Simulation summary

According to r2SCAN meta-GGA, a neutral missing N atom in TiAlN2 in P4/mmm has a net magnetic moment of the vacancy supercell relative to the pristine supercell of 0.00 μB.
At the HSE06 hybrid DFT level, Mn3Mg2O8 in P6_3mc (remark: the magnetic order is undecided) shows a net magnetic moment μ of 0.69 Bohr magnetons per atom.
At the PET-MAD, in a cluster expansion on structures that the potential relaxed and DFT didn't level, Zn2HgMgSe4 in I-4 (pair: Hg Zn) shows a disordering temperature from a cluster expansion fitted to a machine-learning potential of 250 K, a temperature of complete disorder from a cluster expansion fitted to a machine-learned potential of 260 K, an antisite concentration at 1000 K from a cluster expansion fitted to a machine-learned potential of 65.2 % and a chemical ordering energy from a cluster expansion fitted to a machine-learning potential of 6 meV atom⁻¹.
At the r2SCAN meta-GGA level, Ni6WTa in Pmm2 shows a formation energy of -0.21 eV atom⁻¹.
According to r2SCAN meta-GGA, Pt5Ni4 in I4/mmm has a K0 of 230 GPa.
At the r2SCAN+rVV10 level, the (131) surface of TaNiB in Cmcm (no spin) shows a surface energy σ of 3.40 J m-2.
At the r2SCAN meta-GGA level, the (0001) surface of Sr7Ag3 in P63mc shows a surface energy σ of 0.49 J m-2.
At the r2SCAN meta-GGA level, Tb2Ir2Hg in Immm (remark: 4f levels left out) shows a calculated VBM–CBM gap of 0.00 eV.
Measurements on K2O (Fm-3m) find a volume of 22.22 Å³/atom (diffraction). According to r2SCAN meta-GGA, antifluorite K2O in Fm-3m has a mean atomic volume of 21.5 A^3/atom.
According to r2SCAN meta-GGA, CdCaO2 in Pnma has a K0 of 127 GPa.
According to r2SCAN+rVV10, InSbSe in C2/m has a formation energy of -0.35 eV atom⁻¹.
According to r2SCAN meta-GGA, ScAu7Ba4F32 in P1 has a formation energy of -2.35 eV atom⁻¹.